Formula	Symmetry	System	lab value	Method	Volume per atom [Å³ per atom]
beta-NaFeO2-type MgSnN2	-	-	-	PBE	14.3
SrCu2O3	Cmmm, orthorhombic	-	-	r2SCAN+rVV10	13.0
Sr3Cu2H9	P-3m1, trigonal	-	-	PBEsol	10.7
NiWN2	Cmcm, orthorhombic	-	-	PBE	9.6
Rb2TlAuS2	C2/c, monoclinic	-	-	r2SCAN+rVV10	32.2
MgB7	Imma	-	volume = 7.95 Å³/atom (293 K, diffraction)	r2SCAN+rVV10	7.8
Ge2Sb2Te5	P3m1, trigonal	-	-	r2SCAN	31.2
NiF4	Cmce, orthorhombic	-	-	r2SCAN+U	11.4
MgFe2F6	Cmmm, orthorhombic	-	-	r2SCAN+U	11.8
RbPdCrF6	P4/nmm, tetragonal	-	-	r2SCAN+U	15.3
LiLuO2	I41/amd	-	-	HSEsol	11.7
CdInGaS4	R3m, rhombohedral	-	CdInGaS4 (P3m1): volume = 24.13 Å³/atom (diffraction)	r2SCAN+rVV10	23.0
RbNaMn2O4	Pmn21, orthorhombic	-	-	r2SCAN+U+rVV10	12.5
KMgAs	P4/nmm, tetragonal	-	-	PBE	27.5
Li2SnF6	Immm, orthorhombic	-	-	PBE	16.8
BiCoSe2S	Pnma	-	-	r2SCAN+rVV10	20.9
BaZrSe3	Cmc21, orthorhombic	-	-	r2SCAN+rVV10	28.3
Li2BaAs2	I4/mmm, tetragonal	-	-	r2SCAN	22.1
Y6NiGa2	Immm, orthorhombic	-	-	r2SCAN	26.0
KNiCoF6	P4/nmm, tetragonal	-	-	r2SCAN+U	13.5
AuSiAs	R3m, rhombohedral	-	-	r2SCAN+rVV10	22.3
OsOCl4	I4, tetragonal	-	-	PBE	34.1
Zr2Ti3PtSb3	P63/mcm, hexagonal	-	-	r2SCAN+rVV10	19.2
SiB2O5	C2, monoclinic	-	-	r2SCAN0	8.5
β-GaSe	P63/mmc, hexagonal	-	volume = 24.13 Å³/atom (diffraction)	HSE06+D3	23.7
Fe9O10	P-1	-	-	r2SCAN+U	10.6
TiNb2O3	P4/mmm, tetragonal	-	-	r2SCAN+U	12.1
TaN	I41md	no spin	TaN (P6/mmm): volume = 11.31 Å³/atom (diffraction)	r2SCAN	10.8
Ca3Pt7B2	R-3m, rhombohedral	-	-	PBE	16.8
Sr2ScRuO6	P21/m, monoclinic	-	-	r2SCAN	12.7
CaMnTeO6	P312, trigonal	-	-	r2SCAN	12.4
TlSbSeS	Pm, monoclinic	-	-	r2SCAN+rVV10	28.0